Simulation summary

Crystal, Space group, System, Theory, Remark, Result, expt.
ordered GaP0.6Sb0.4, "R3m, no. 160", +0.8% axial strain in the [11-20] direction, HSE06, -, volume per atom 23.7 Å³ per atom, -
ordered Zn0.5Cd0.5Se, "P3m1, no. 156", 3:3 superlattice, PBEsol, -, volume per atom 25.2 Å³ per atom, -
TlSbF4, "C2, no. 5", -2% isotropic strain within the (001) plane, PBEsol, doubtful: it relaxed to a cell whose proportions differ from the given one's by over 8%; without LO-TO splitting, highest phonon wavenumber at q = 0 (without LO–TO splitting) 462 cm-1, -
CsCl-type CaTe, -, at p = 1.5 GPa, RPA@r²SCAN, -, enthalpy difference with respect to the NiAs-type structure 294.2 meV atom⁻¹, -
ordered TlGaS0.5Se1.5, "R3m, no. 160", -, r²SCAN0+SOC, -, calculated minimum direct energy gap 1.389 eV, -
Pt5GaP, P4/mmm, -4.5% uniaxial strain along [110], HSE06, -, mean density of states in a window of roughly ±0.2 eV centred on E_F 0.137 states/eV per atom; energy relative to the unstrained structure 39.81 meV atom⁻¹; uniaxial stress (tension positive) -20.37 GPa, -
Sr5Mg, "P4/mmm, no. 123", -, PET-OMat-S (machine-learned potential), -, volume per atom 48.9 Å³ per atom, -
TiRu2, "P-6m2, no. 187", cell parameters taken from MoRu2, vdW-DF3-opt2, -, calculated band gap 0.00 eV, -
TiAl4, "I4/m, no. 87", -, r²SCAN+SOC, -, volume per atom 15.9 Å³ per atom, -
ordered Cd0.25Zn0.75Se, "R3m, no. 160", -1.2% isotropic strain within the (11-20) plane, PBEsol, without LO-TO splitting, highest phonon wavenumber at q = 0 (without LO–TO splitting) 239 cm-1, -
ordered Cs1.5Rb0.5PdTeSe, "P1, no. 1", -, r2SCAN, -, mean interatomic distance between selenium and its 2 nearest neighbouring atoms 2.535 Å, -
Ti2IrB2, P4/mbm, -, SevenNet-0 (machine-learned potential), doubtful: it relaxed to a cell whose proportions differ from the given one's by over 8%, volume per atom 11.2 Å³ per atom, -
Hf5W, P4/mmm, -, GAM, without LO-TO splitting, highest phonon wavenumber at q = 0 (without LO–TO splitting) 156 cm-1, -
Mg2PbGeP4, I-4, -, HSE06, -, volume per atom 24.1 Å³ per atom, -
MoW2N3, "R32, no. 155", -, RPA@r²SCAN, -, heat of formation -0.16 eV per atom, -
Al4Ga2SbAs5, "R3, no. 146", -, r2SCAN, -, hole effective mass m_h* harmonically averaged over directions 0.241 m_e; maximum zone-centre phonon frequency ω_max of the modelled cell 360.0 cm-1; ΔE_mix vs. R3 Al2GaSb3 and R3 Al2GaAs3 20.25 meV atom⁻¹, -
PbHg2MgTe3S, "P1, no. 1", -, PET-MAD-S 1.6 (machine-learned potential), -, volume per atom 33.7 Å³ per atom, -
GdCo2Ge2, "I4/mmm, no. 139", -, MACE-MPA-0 (machine-learned potential), not the ground state; without LO-TO splitting, highest phonon wavenumber at q = 0 (without LO–TO splitting) 274 cm-1, -
Ru2Pt, P63/mmc, -, PET-OMAD-S (machine-learned potential), -, volume per atom 13.9 Å³ per atom, -
luzonite Cu3AsS4, -, +1% axial strain in the [100] direction, PBEsol, -, calculated band gap 0.00 eV, unstrained Cu3AsS4 (I-42m): band gap = 1.2 eV
La3LuLi4O4, "I4mm, no. 107", cell parameters taken from La3LuAg4O4, SevenNet-l3i5 (machine-learned potential), -, lowest optical phonon frequency at Γ (imaginary shown as negative) -26.88 cm-1, -
Nb3V2, "Fmmm, no. 69", -, PBEsol, -, volume per atom 15.7 Å³ per atom, -
C2ClNO, P-1, at 6 GPa, vdW-DF-cx, -, lowest optical phonon frequency at Γ (imaginary shown as negative) 113.2 cm-1, -
Fe3Al, "Fm-3m, no. 225", -, MVS, -, mean density of states in a window of roughly ±0.2 eV centred on E_F 0.849 states/eV per atom; ⟨v_F⟩ 3.387 10⁵ m/s; spin polarization around the Fermi energy -62.79 %; highest spin moment of any atom 2.643 Bohr magnetons, ordered moment = 1.5 μB (for Fe)
HfScRh2Cu2Si4, "C222, no. 21", -, PBEsol, -, bulk elastic modulus 170 GPa, -
CsNaHgTe2, "I-4m2, no. 119", -, PBEsol, -, calculated minimum direct energy gap 0.341 eV, -
Al2SiS, "I-42d, no. 122", "+2% [100] uniaxial strain, lateral dimensions fixed", PET-MAD-S 1.6 (machine-learned potential), -, energy relative to the unstrained structure 2.524 meV atom⁻¹; uniaxial stress (tension positive) 1.894 GPa, -
MgTl2SeSTe2, P1, -, MACE-MPA-0 (machine-learned potential), -, bulk elastic modulus 21 GPa, -
CaZnSn, "F-43m, no. 216", -, PBEsol, -, lowest optical phonon frequency at Γ (imaginary shown as negative) 153.0 cm-1; electron-phonon coupling parameter 0.123; electronic MFP λ_e (T = 300 K) 20.48 nm, -
ScIn2Al, "P4/mmm, no. 123", cell parameters taken from YIn2Al, HSE06, -, lowest optical phonon frequency at Γ (imaginary shown as negative) 72.86 cm-1, -
ordered FeAl0.25Ga0.75Ge, "I4mm, no. 107", -, PBEsol, -, polycrystalline longitudinal elastic wave velocity v_l 5.893 km s⁻¹; aggregate shear-wave velocity V_S 3.385 km s⁻¹; Θ_D (elastic) 464.4 K, -
Sc4Al2CN, "P-3m1, no. 164", -, PBEsol, -, bulk elastic modulus 101 GPa, -